First-principles data

With MACE-MPA-0 (machine-learned potential), we obtain for Co3Ni2Si5 [C2/m] a bulk modulus of 221 GPa.
Calculations on Ti3TaTl2C2 [P3m1] with DFT-r2SCAN yield a formation energy of -0.64 eV per atom.
With PET-OMat-S (machine-learned potential), we obtain for TaTi$_{5}$Pt$_{2}$ [P$\bar{4}$m2] (lattice parameters set to TaTi$_{5}$Fe$_{2}$ values) an elastic constant C44 of 77.49 GPa, a Poisson's ratio (Hill average) of 0.322, a longitudinal speed of sound in a polycrystal of 5.556 km/s, a transverse speed of sound in a polycrystal of 2.850 km/s and an elastic Debye temperature of 384.8 K.
With DFT-PBEsol, we obtain for TiSSe [I212121] a static dielectric constant of 12.4.
With DFT-PBEsol, we obtain for La$_{3}$S$_{4}$ [I$\bar{4}$3d] a lattice constant a of 8.611 Å, a density of 5.670 g/cm³ and a mean distance to the nearest neighbour of 2.919 Å. Measurements on it find a = 8.73 Å and a density of 5.34 g/cm³ (pycnometry).
With DFT-r2SCAN, we obtain for Y$_{3}$TiAl$_{2}$O$_{9}$ [P$\bar{3}$m1] a density of 5.392 g/cm³, a mean distance to the nearest neighbour of 1.997 Å, a lattice constant a of 5.274 Å, a lattice constant c of 6.552 Å and a mean distance from the Y site to its 12 nearest neighbours of 2.650 Å.
Calculations on C6H4BCl3N2Se [C2/m] (at 1.5 GPa) with rVV10 yield a calculated smallest direct gap of 1.360 eV.
Calculations on Pt3TaTeSe7 [Pm] with rVV10 yield a formation energy of -0.39 eV per atom.
With DFT-r2SCAN, we obtain for Ca$_{4}$NiAu$_{3}$ [Pmm2] (remark: doubtful: it includes the strain energy of another functional's geometry) a formation energy of -0.64 eV per atom.
Calculations on As$_{2}$SO$_{5}$ [Cm] (under an applied pressure of 5 GPa) with DFT-r2SCAN yield a calculated band gap of 2.77 eV.
Calculations on Sc$_{4}$ZrO [C2/c] (uniaxial [100] strain of +4.5%) with SevenNet-0 (machine-learned potential) yield an energy relative to the unstrained cell of -2.066 meV/atom and a uniaxial stress, positive in tension of -1.021 GPa.
Calculations on Fe5Al6 [Immm] (+1% biaxial strain in the (010) plane) with DFT-PBEsol yield a volume of 12.8 Å³ per atom.
Calculations on BaCu$_{2}$TiS$_{4}$ [I222] (under an applied pressure of 1.5 GPa) with SCAN yield a calculated smallest direct gap of 0.787 eV.
Calculations on C6H15Cl3CuN2O [Pna21] (at 1.5 GPa) with CHGNet 0.3.0+D3(BJ) (machine-learned potential) yield a volume of 8.5 Å³ per atom. Experimentally, C6H15Cl3CuN2O (Pna21) at ambient pressure has a volume of 9.76 Å³/atom (93 K, diffraction).
With SevenNet-l3i5 (machine-learned potential), we obtain for BeMg$_{3}$Se$_{2}$Te$_{2}$ [Pmm2] a formation energy of -0.89 eV per atom.
Calculations on K$_{4}$In$_{4}$Po$_{3}$Te [Cm] with DFT-r2SCAN yield a mean distance from the K site to its 8 nearest neighbours of 3.685 Å.
Calculations on HfIrGa$_{5}$ [P4/mmm] with PET-MAD-S 1.6 (machine-learned potential) yield a bulk modulus of 98 GPa.
With DFT-r2SCAN, we obtain for W$_{2}$AlInS$_{8}$ [C2/m] (C2/m-ordered, unlike-pair fraction 0%) a volume of 20.1 Å³ per atom.
With DFT-HSE06, we obtain for Ag12Ga3Au [Fmm2] a formation energy of -0.03 eV per atom.
With DFT-HSE06, we obtain for magnesium metaphosphate [P$\bar{3}$1m] a bulk modulus of 191 GPa.
With DFT-PBEsol, we obtain for titanium tritelluride [P4/mmm] (biaxially strained by -1% in the (110) plane) a magnetic moment of 0.50 μB per atom.
With PET-OMAD-S (machine-learned potential), we obtain for YPd2Zn3 [P6/mmm] an elastic constant C44 of 49.49 GPa, a Poisson's ratio (Hill average) of 0.313, a longitudinal speed of sound in a polycrystal of 4.675 km/s, a transverse speed of sound in a polycrystal of 2.439 km/s and an elastic Debye temperature of 319.1 K.
With DFT-PBEsol, we obtain for PtNi$_{2}$Ge$_{4}$ [R$\bar{3}$m] (biaxially strained by -1.2% in the (0001) plane) a density of states within about 0.2 eV of the Fermi level of 0.343 states/eV per atom, an energy relative to the unstrained cell of 4.005 meV/atom and a mean in-plane stress, positive in tension of -3.438 GPa.
Calculations on UNiGa [P$\bar{6}$2m] with DFT-r2SCAN yield a calculated band gap of 0.00 eV. When it is measured, the band gap is 0 eV (a metal, no gap).
Calculations on hafnium digermanide [Cmcm] with LAK yield a density of states within about 0.2 eV of the Fermi level of 0.269 states/eV per atom.
With PET-OMat-S (machine-learned potential), we obtain for Zr4Co5Ag3Sn4 [P-43m] (remark: without LO-TO splitting) a highest zone-center phonon of 212 cm⁻¹.
Calculations on C22H24O4 [P-1] with r²SCAN+D3(BJ) (remark: without LO-TO splitting) yield a highest zone-center phonon of 3220 cm⁻¹.
With DFT-PBEsol, we obtain for NaSn$_{2}$As$_{2}$ [R$\bar{3}$m] (uniaxial [1$\bar{1}$00] strain of +0.75%) a density of states within about 0.2 eV of the Fermi level of 0.332 states/eV per atom, an energy relative to the unstrained cell of 0.265 meV/atom and a uniaxial stress, positive in tension of 0.412 GPa.
Calculations on Ag$_{4}$Cl$_{2}$IBr [Fmm2] with DFT-PBEsol yield a volume of 28.2 Å³ per atom.
Calculations on Pd2AuTe6 [P-31m] (-1.2% biaxial strain in the (0001) plane) with DFT-r2SCAN (remark: doubtful) yield a density of states within about 0.2 eV of the Fermi level of 0.500 states/eV per atom.
Calculations on MnFe$_{8}$Co$_{3}$Pd$_{4}$ [P4mm] with DFT-HSE06 yield a magnetic moment of 2.15 μB per atom.
With MACE-MPA-0 (machine-learned potential), we obtain for PdNi$_{6}$Sn$_{4}$ [P3m1] a shear modulus (Hill average) of 26.61 GPa, a Young's modulus (Hill average) of 74.82 GPa, an elastic constant C11 of 183.3 GPa, an elastic constant C12 of 122.0 GPa, an elastic constant C13 of 92.55 GPa and an elastic constant C33 of 210.6 GPa.